DFT results

TiSe2 (titanium diselenide) (Fd-3m), (100) facet by PET-MAD => adsorption energy of whole H2 by a learned potential, which relaxed the structures -0.10 eV
Ba15CrSn8Te24 (P1) by HSEsol (remark: the magnetic order is undecided) => largest atomic moment 3.80 μB, magnetisation 0.02 T
ordered Cu2Hg0.875Cd0.125GeS4 (Cm) by r²SCANh => volume 19.9 Å³ per atom
chalcopyrite CuInSe2 (I-42d) by HSE06 hybrid DFT => volume 24.9 Å³ per atom [observed: volume 24.29 Å³/atom (diffraction)]
Ba3Sn2 (210) (P4/mbm) by r2SCAN meta-GGA => work function 2.20 eV
La2MgCrO6 (P-1) by r2SCAN meta-GGA => volume 11.8 Å³ per atom
Sr4PbAs4 (P-43n) by r²SCAN+rVV10 => net moment 0.00 μB per atom
Au8In3Sn (Cm) by r2SCAN meta-GGA => energy of formation -0.12 eV per atom
NdGaSb2 (116) (I-42d) by r²SCAN+rVV10 => surface energy 0.82 J/m²
Ga2GeSe (I-42d) by HSE06+D3 => energy of formation -0.33 eV per atom
ordered AgInSe0.5S1.5 (C2), gap: HSE06, wavelength: 589, thickness: 500 by r²SCAN with independent particles and HSE06's gap, where absorption reaches 1 per μm => photon energy at which absorption reaches 1 per μm 1.45 eV
Zr4FeCo (I422) by r2SCAN meta-GGA => density 7.08 g/cm³, energy above competing phases 84 meV/atom, cohesive energy 5.42 eV/atom, states at Fermi level 0.75 per eV per atom
V20BeSi4C7 (001) (Cmm2) by r2SCAN meta-GGA => surface energy 2.94 J/m²
ScGaO3 (C2/m) by PBE0 => energy of formation -2.87 eV per atom
ZnAlON (Pmn21) by DD-RSH-CAM with spin-orbit coupling => theoretical excess of the least direct gap over the band gap by DD-RSH-CAM 0.00 eV
ReCd11As24 (P2) by r²SCAN+rVV10 => density 6.08 g/cm³, energy above competing phases 106 meV/atom, cohesive energy 2.69 eV/atom, states at Fermi level 0.07 per eV per atom
LiCN5H2 (P21/c) by r²SCAN+rVV10 => energy of formation -0.23 eV per atom
UFeRh2 (P4/mmm) by r2SCAN meta-GGA => bulk modulus 170 GPa
Hf2Fe7 (C2/m) by r2SCAN meta-GGA => volume 13.7 Å³ per atom
Cs2TaNiTe4 (001) (C2/c) by r²SCAN+rVV10 => surface energy 0.17 J/m²
Cu2HgGeTeS3 (Cm) by HSE06 hybrid DFT => energy of formation -0.34 eV per atom
Ba15Zr4Ti12SnO48 (Cm) by HSEsol => net moment 0.00 μB per atom
Bi6Cr2O15 (Ccc2) by r²SCAN+rVV10 => volume 15.4 Å³ per atom
ordered AgGaTe0.5Se1.5 (C2) by DD-RSH-CAM with spin-orbit coupling => theoretical band gap 1.65 eV